DFT results

Ba₂ZnS₃ (Pnma) was studied in HSE06, where its calculated minimum direct band gap equals 2.94 eV. As measured, Ba2ZnS3 (Pnma) has a band gap of 3.18 eV (powder, optical absorption spectrum).